DFT results

Formula & Space group & Case & experiment & Functional & V/N [Å³/atom] \\
\hline
ordered Sn₀.₅Si₀.₅ & Pmma, No. 51 & - & - & GGA-PBE & 27.7 \\
CaCd₂P₂ & P-3m1, No. 164 & ε_biax = -2% in the (0001) plane & unstrained CaCd2P2 (P-3m1): volume 22.28 Å³/atom (diffraction) & PET-OMat-S (machine-learned potential) & 22.2 \\
Cs₂ScAgCl₆ & P4/mmm, No. 123 & P4/mmm site ordering, fraction of unlike pairs = 67% & - & GGA-PBEsol & 27.9 \\
MgSnS₂ & P4/nmm, No. 129 & at a pressure of 2 GPa & - & DFT-LDA & 21.6 \\
face-centered cubic Pd & - & - & volume 14.71 Å³/atom (diffraction) & GGA-PBE & 15.3 \\
ordered Sn₀.₂₅Ge₀.₇₅ & R3m, No. 160 & - & - & SevenNet-0 (machine-learned potential) & 26.9 \\
simple cubic Sn & - & - & Sn (I41/amd): volume 27.06 Å³/atom (298 K, diffraction) & PBE+D3 & 29.6 \\
PbSn4S5 & I4/mmm & -1.5% biaxial strain in the (001) plane & - & PET-OMAD-S (machine-learned potential) & 23.4 \\
Rb₂SbBr₆ & Fm-3m, No. 225 & ε_biax = -3% in the (001) plane & unstrained Rb2SbBr6 (I41/amd): volume 34.54 Å³/atom (diffraction) & GGA-PBEsol & 32.3 \\
MgGeN₂ & P3m1, No. 156 & +3% uniaxial strain parallel to [0001] & - & MACE-MPA-0 (machine-learned potential) & 12.7 \\
MgV₂O₄ & I4₁/a, No. 88 & - & MgV2O4 (Fd-3m): volume 10.66 Å³/atom (diffraction) & PBE+U & 11.2 \\
ordered W₀.₅Mo₀.₅S₂ & P-3m1, No. 164 & - & - & PBE+D3(BJ) & 17.3 \\